C5H3Cl2HgI2N (C2/c): theory against experiment

Volume
- calculated, DFT-LDA: 17.87 Å³/atom
- calculated, rVV10: 19.15 Å³/atom
- calculated, r²SCAN+rVV10: 19.05 Å³/atom
- calculated, r²SCAN+D3(BJ)+SOC: 19.45 Å³/atom
- calculated, MACE-MPA-0+D3(BJ) (machine-learned potential): 20.36 Å³/atom
- calculated, r²SCAN+D3(BJ): 19.46 Å³/atom
- expt.: 19.44 Å³/atom (110 K, diffraction)